DFT results

compound, space group, method, calculated band gap [eV], experiment
HfRh2Cu, Fm-3m, hybrid DFT (HSE06), 0.00, -
ZnCN2, I-42d, revM11, 9.98, band gap = 4.32 eV (indirect gap)